* AgYSe2 (space group P3m1, trigonal): GGA-PBE volume 28 Å³ per atom
* Si (space group C2/m), +1.6% biaxial strain in the (001) plane, other dimensions held: r²SCANh (remark: doubtful: the step to a band edge, which was taken from another method's bands, may not hold here) calculated smallest direct gap 1.032 eV; vs experiment: unstrained Si (phase not stated): smallest direct gap 3.4 eV (4.2 K, at the Γ point)
* Sn2Ge3Te5 (space group C2/m, monoclinic): rev-vdW-DF2 lowest optical phonon at the zone centre (negative if imaginary) -74.50 cm⁻¹
* Sc2YN3 (space group I4/mmm, tetragonal): PET-MAD-S 1.6 (machine-learned potential) lowest optical phonon at the zone centre (negative if imaginary) 170.8 cm⁻¹
* delafossite cuprous chromite: GGA-PBEsol largest spin moment on one atom 2.881 μB; vs experiment: ordered moment 2.8 μB (single crystal, for Cr, 5 K, neutron diffraction)
* Bi2TiAlO6 (space group I4/m, tetragonal), at 6 GPa: GGA-PBEsol volume 11 Å³ per atom
* In4P2AsSb (space group R3m, rhombohedral), +0.8% biaxial strain in the (0001) plane: LAK energy relative to the unstrained cell 1.208 meV/atom, mean in-plane stress, positive in tension 0.900 GPa
* RuNi3Si4 (space group R3, rhombohedral): GGA-PBEsol volume 12 Å³ per atom
* NiCu4 (space group R-3m, rhombohedral): GGA-PBEsol lattice constant a 2.496 Å, lattice constant c 30.72 Å, density 9.408 g/cm³, mean distance to the nearest neighbour 2.486 Å, shortest distance from Ni to its first shell of neighbours 2.479 Å, longest distance from Ni to its first shell of neighbours 2.496 Å
* Cd2AsI (space group P3m1, trigonal): PET-OMAD-S+D3(BJ) (machine-learned potential) (remark: without LO-TO splitting) highest zone-center phonon 225 cm⁻¹
* Al2Ga2P3As (space group Pm), -1.6% uniaxial strain along [100]: PET-OMAD-S (machine-learned potential) volume 21 Å³ per atom
* VMoN2 (space group R-3m), on the lattice of ZrMoN2: GGA-PBEsol calculated band gap 0.0 eV
* Sb2MnFeO6 (space group R3, rhombohedral), +3% uniaxial strain along [0001]: GGA-PBEsol mean transverse strain -0.132 %
* Ti2NCl (space group P-6m2, hexagonal): GGA-PBE formation energy -1.0 eV per atom
* PdReTe4 (space group P-3m1, trigonal), at 3 GPa: rev-vdW-DF2 change in volume -4.783 %
* Co2LaTaN4 (space group I-4m2, tetragonal), at 6 GPa: WC calculated band gap 0.0 eV